I3 N1 Pu2 (C2/m, #12) by r²SCAN+rVV10 -> magnetization M 1.7 Bohr magnetons per atom
Cr1 Cs1 O8 P2 (C2/m, #12) by r²SCAN+U -> magnetization M 0.1 Bohr magnetons per atom
Cs1 F6 Rh1 Tl1 (P312, #149) by DFT-r2SCAN -> magnetization M 0.0 Bohr magnetons per atom
Co1 Fe1 O6 Sr2 (I4/mmm, #139) by r²SCAN+U -> magnetization M 0.7 Bohr magnetons per atom; vs experiment: SrFe0.5Co0.5O3 (alloy, Pm-3m): saturation moment per atom = 0.6 μB
Co1 Ni2 (Pnma, #62) by DFT-r2SCAN -> magnetization M 1.1 Bohr magnetons per atom
At1 S4 V1 (P$\bar{1}$, #2) by r²SCAN+rVV10 -> magnetization M 0.0 Bohr magnetons per atom
Co2 Ga1 La6 (Immm, #71) by DFT-r2SCAN -> magnetization M 0.0 Bohr magnetons per atom
Y2Sc5Ni3 (Cmc21) by DFT-r2SCAN -> magnetization M 0.0 Bohr magnetons per atom
Mg1 Mn1 Pd6 (I4mm, #107) by DFT-r2SCAN -> magnetization M 0.7 Bohr magnetons per atom
Np1 O6 Rb2 Zr1 (Fm$\bar{3}$m, #225) by r²SCAN+U -> magnetization M 0.0 Bohr magnetons per atom
Cu1 Fe1 La1 O6 Zn1 (Pc, #7) by r²SCAN+U -> magnetization M 0.0 Bohr magnetons per atom
Co2 Pt3 V1 (Cmmm, #65) by DFT-r2SCAN -> magnetization M 0.5 Bohr magnetons per atom
Ga3 Ti5 (P6$_{3}$/mcm, #193) by DFT-r2SCAN -> magnetization M 0.2 Bohr magnetons per atom
F6 K1 Nb1 Rb1 (P$\bar{3}$1c, #163) by DFT-r2SCAN -> magnetization M 0.1 Bohr magnetons per atom
Mn1 Pt1 Zr2 (P4/mmm, #123) by DFT-r2SCAN -> magnetization M 0.0 Bohr magnetons per atom
Co2 Ni1 Pt1 (I$\bar{4}$m2, #119) by DFT-r2SCAN -> magnetization M 1.3 Bohr magnetons per atom